Crystal; Symmetry; measured; Functional; Remark; Result
Na2In2GeSe6; Cc, No. 9; -; r2SCAN+D3; -; "lattice parameter a 12.722 Å; length of lattice vector b 8.081 Å; lattice constant c 12.824 Å; beta 108.93 deg"
K2PdSe10; Pbam, No. 55; -; DFT (PBEsol); -; "lattice parameter a 8.187 Å; length of lattice vector b 16.221 Å; lattice constant c 11.030 Å"
YbFe2O4; R-3m, No. 166; a = 3.45 Å; RPBE; -; "lattice parameter a 3.487 Å; lattice constant c 25.725 Å"
KBiSe2; R-3m, No. 166; a = 4.264, c = 23.029 Å (298 K, synchrotron powder diffraction); DFT (PBEsol); -; "lattice parameter a 4.237 Å; lattice constant c 22.875 Å"
jamesonite Pb4FeSb6S14; -; -; BLYP; it relaxed far from the starting structure; "lattice parameter a 4.311 Å; length of lattice vector b 20.226 Å; lattice constant c 16.594 Å; beta 94.06 deg"
Cs2In2(Te4O10)(TeO3)2; P-1; -; rVV10; -; "lattice parameter a 5.894 Å; length of lattice vector b 7.778 Å; lattice constant c 11.388 Å; α 80.13 deg; beta 89.33 deg; lattice angle γ 68.17 deg"
rock-salt lithium hydride; -; a = 4.093 Å (fcc, 298 K); DFT (PBEsol); -; lattice parameter a 3.979 Å
Mg3Cd; P63/mmc; a = 6.28, c = 5.08 Å (DO19); r2SCAN+D4; -; "lattice parameter a 6.277 Å; lattice constant c 4.967 Å"
PdGa; P213, No. 198; a = 4.897 Å (295 K, diffraction); r2SCAN0; -; lattice parameter a 4.876 Å
AuCu3-type LuPt3; -; a = 4.027 Å (diffraction); revPBE; -; lattice parameter a 4.106 Å
Mg2GeSe4; Pnma; -; RPBE; -; "lattice parameter a 13.816 Å; length of lattice vector b 8.054 Å; lattice constant c 6.454 Å"
spinel-type zinc potassium cyanide; -; a = 12.54 Å (spinel); r2SCAN meta-GGA; -; lattice parameter a 12.508 Å
C14 HfAl2; P63/mmc; a = 5.23, c = 8.651 Å (Zn2Mg type); AM05; -; "lattice parameter a 5.213 Å; lattice constant c 8.624 Å"
lithium triniobate; P21/c, No. 14; a = 7.456 Å (powder X-ray diffraction, on the paper's own axes); r2SCAN+D4; -; "lattice parameter a 7.468 Å; length of lattice vector b 5.011 Å; lattice constant c 15.287 Å; beta 107.37 deg"
lanthanum oxysulfate; C2/c, No. 15; a = 14.349, b = 4.285, c = 8.386 Å (powder, neutron and X-ray diffraction, on the paper's own axes); RPBE; -; "lattice parameter a 14.644 Å; length of lattice vector b 4.376 Å; lattice constant c 8.571 Å; beta 107.20 deg"
rhenium tetraboride; P63/mmc, No. 194; a = 2.93, c = 10.815 Å (hexagonal, puckered boron layers linked by B2 dumbbells, 300 K, synchrotron powder XRD); revPBE+D3; -; "lattice parameter a 2.896 Å; lattice constant c 10.762 Å"
Ni2TaAl; Fm-3m, No. 225; a = 5.96 Å; HSEsol; -; lattice parameter a 5.890 Å
BiCdO2Cl; P21/m; a = 7.588, b = 4.14, c = 6.059 Å (293 K, powder X-ray diffraction, on the paper's own axes); rVV10; -; "lattice parameter a 6.158 Å; length of lattice vector b 4.232 Å; lattice constant c 7.663 Å; beta 100.97 deg"
alpha-selenium(IV) oxide; -; a = 8.35, c = 5.08 Å (selenolite, 299 K, X-ray diffraction); PBE+D3; -; "lattice parameter a 8.412 Å; lattice constant c 5.138 Å"
cesium silver indium chloride double perovskite; Fm-3m, No. 225; a = 10.47 Å (cubic double perovskite (elpasolite), 300 K, powder XRD); PBE0; -; lattice parameter a 10.596 Å
D8m Cr5Si3; -; a = 9.19 Å (tI32); SCAN; -; "lattice parameter a 9.156 Å; lattice constant c 4.635 Å"
tungsten hexachloride; R-3, No. 148; a = 6.088, c = 16.68 Å (α); BLYP; it relaxed far from the starting structure; "lattice parameter a 10.839 Å; lattice constant c 28.381 Å"
Os; P63/mmc; a = 2.734, c = 4.32 Å (299 K); r2SCAN+D3; -; "lattice parameter a 2.730 Å; lattice constant c 4.307 Å"
half-Heusler MnPtSn; F-43m, No. 216; a = 6.264 Å (polycrystal); vdW-DF-cx; -; lattice parameter a 6.140 Å